Task: estimate the PBEsol result for SnCd4Se5 in #82.
Answer: volume 30 Å³ per atom

Q: What does PBEsol give for Ga3AlAs2Sb2 in #160 (+1% uniaxial strain along [1-100])?
A: The volume is 26 Å³ per atom.

Task: estimate the PBEsol result for Sr2SSe in #160.
Answer: volume 28 Å³ per atom

Task: estimate the HSE06 result for Zr2RuSi2 in #71 (-0.5% uniaxial strain along [001]).
Answer: volume 16 Å³ per atom

Q: What does HSE06 give for HfTaIn4 in #123 (+2% biaxial strain in the (001) plane)?
A: The volume is 23 Å³ per atom.

Task: estimate the PBEsol result for full-Heusler TiRu2Si.
Answer: volume 13 Å³ per atom

Q: What does PBEsol give for PuCl3 in #176 (+3% biaxial strain in the (0001) plane)?
A: The volume is 25 Å³ per atom.
In the lab, unstrained PuCl3 (P63/m) shows a volume of 24.99 Å³/atom (diffraction).

Task: estimate the PET-OMat-S (machine-learned potential) result for TiGaB in #187.
Answer: volume 12 Å³ per atom